Crystal  Space group  Case  measured  Method  Remark  Result
NiAs-type titanium monotelluride  -  -  -  DFT (r2SCAN)  doubtful  average electron speed at the Fermi level 2.104 10⁵ m/s
ordered Hf0.5Zr0.5O2  P4/mmm  -  -  SevenNet-0 (machine-learned potential)  -  enthalpy of formation -3.41 eV/atom
tetragonal LaOBiS2  -  uniaxial [110] strain of -0.75%  -  PBE+D3(BJ)  without LO-TO splitting  maximum zone-center phonon frequency (no LO-TO splitting) 494 1/cm
GeScGa3Te7  P3m1  -  -  rev-vdW-DF2  -  density of states within about 0.4 eV of the Fermi energy 0.376 states/eV per atom
ordered Ta0.75Nb0.25C  Cmmm  -  -  DFT (PBE)  -  a-axis lattice constant 6.337 Å; lattice parameter b 8.966 Å; length of lattice vector c 3.165 Å; density ρ 12.63 g cm⁻³; average nearest-neighbor distance 2.235 Å; shortest Nb–neighbor distance in the first coordination shell 2.249 Å
Pd-Au-Cu-Sn compound PdAuCu2Sn2  Cmmm  -  -  PET-OMAD-S (machine-learned potential)  -  isotropic shear modulus μ (Hill approximation) 24.42 GPa; E_Hill 68.30 GPa; maximum zone-centre vibrational frequency of the computational cell 216.4 1/cm; configurational energy (I4mm ordering taken as zero) 1.870 meV per atom
Sn3Ge2Pb  Imm2  -  -  DFT (PBEsol)  -  density ρ 6.249 g cm⁻³; average nearest-neighbor distance 2.693 Å; a-axis lattice constant 4.434 Å; lattice parameter b 13.39 Å; length of lattice vector c 6.345 Å; average distance from the Pb site to its 4 nearest neighbors 2.792 Å
lead cadmium telluride (PbCdTe2)  P3m1  -  -  DFT (PBEsol)  doubtful  electron band mass 0.32 m0
In2AsSb  P3m1  -  -  DFT (r2SCAN)  -  enthalpy of formation -0.28 eV/atom
gamma′-Ni3Al  Pm-3m  +0.8% uniaxial strain along [001]  -  MACE-MPA-0 (machine-learned potential)  -  ΔE vs. the undeformed cell 0.203 meV per atom; axial stress under uniaxial loading (tensile positive) 0.742 GPa
scandium aluminum phosphide (ScAlP2)  P3m1  1 GPa  -  DFT-LDA  -  mean high-frequency relative permittivity 9.216; n_avg (long-wavelength limit, mean over directions) 3.036
barium lead zirconium oxide (BaPbZr2O6)  Fm-3m  -  -  PBE0@PBE  -  theoretical electronic band gap 5.18 eV
stannous fluoride  P41212  -  -  DFT (PBE)  -  theoretical electronic band gap 3.31 eV
ordered Hf0.5Ti0.5O2  P4/nbm  -2.4% equibiaxial strain in (001)  -  SevenNet-0 (machine-learned potential)  -  volume per atom 10.2 A^3/atom
hexagonal tantalum diboride  -  (0001) biaxial strain, ε∥ = +1.5%, ε⊥ = 0  -  DFT (PBE)  -  average nearest-neighbor distance 2.031 Å; shortest Ta–neighbor distance in the first coordination shell 2.462 Å; longest Ta–neighbour distance in the first coordination sphere 2.462 Å
AgCuNiBi  F-43m  -  -  DFT (PBE)  -  enthalpy of formation 0.27 eV/atom
tantalum titanium vanadium carbide (Ta3TiVC5)  I4mm  -  -  AM05  -  density of states within about 0.2 eV of the Fermi energy 0.401 states/eV per atom
tin rhenium sulfide (SnReS4)  -  atomically thin sheet  -  rSCAN  -  work function 5.73 eV
copper cobalt tin selenide  C2  -  -  DFT (PBEsol)  -  net magnetization 0.00 μ_B/atom
ordered Mg0.5Zn0.5O  Pmc21  -  -  DFT (r2SCAN)  without LO-TO splitting  maximum zone-center phonon frequency (no LO-TO splitting) 558 1/cm
potassium cadmium phosphide (K4CdP2)  R-3m  -  -  HSE06@PBE  -  theoretical direct gap Eg,dir 1.493 eV
VMoS2Se2  P3m1  -  -  optB88-vdW  -  spin polarization ratio near the Fermi energy -36.99 %; largest atomic spin magnetic moment 0.719 Bohr magnetons
cadmium mercury zinc telluride (CdHgZnTe3)  P3m1  uniaxial [11-20] strain of +1.6%  -  DFT (PBE)  -  ΔE vs. the undeformed cell 0.921 meV per atom; axial stress under uniaxial loading (tensile positive) 0.600 GPa
mercury manganese sulfide (HgMnS2)  Cm  (001) biaxial strain, ε∥ = -2.4%, ε⊥ = 0  -  DFT (PBE)  -  net magnetization 0.00 μ_B/atom
WC-type niobium nitride  -  4 GPa  NbN (P-6m2) at ambient pressure: volume = 10.44 Å³/atom (diffraction)  PET-OMat-S (machine-learned potential)  -  volume per atom 11.0 A^3/atom
palladium nickel germanide (PdNiGe)  P4/nmm  -  -  RPBE  -  theoretical electronic band gap 0.00 eV
ordered GaP0.5As0.5  P3m1  -1% equibiaxial strain in (10-10)  -  PET-OMat-S (machine-learned potential)  -  volume per atom 22.0 A^3/atom
dhcp gold  -  initial symmetry P63/mmc  -  DFT (r2SCAN)  doubtful: it includes the strain energy of another functional's geometry  E − E_fcc 2.36 meV per atom
In2NAs  R3m  -3% equibiaxial strain in (0001)  -  DFT (PBE)  doubtful  average electron speed at the Fermi level 3.642 10⁵ m/s
BiAgCs2IBr5  I4mm  4 GPa  -  DFT (PBE)  -  hole effective mass (harmonic mean over directions) 0.298 m0
lithium tantalum vanadium oxide (Li2TaVO6)  R-3  -  -  DFT (PBE)  doubtful: it includes the strain energy of another functional's geometry  enthalpy of formation -2.47 eV/atom
sodium manganese vanadium fluoride (NaMnVF6)  P42nm  +1% equibiaxial strain in (001)  -  DFT (r2SCAN)  doubtful: the run may have ended in a false, metastable or unconverged electronic or spin state  density of states within about 0.4 eV of the Fermi energy 0.361 states/eV per atom; spin polarization ratio near the Fermi energy 100 %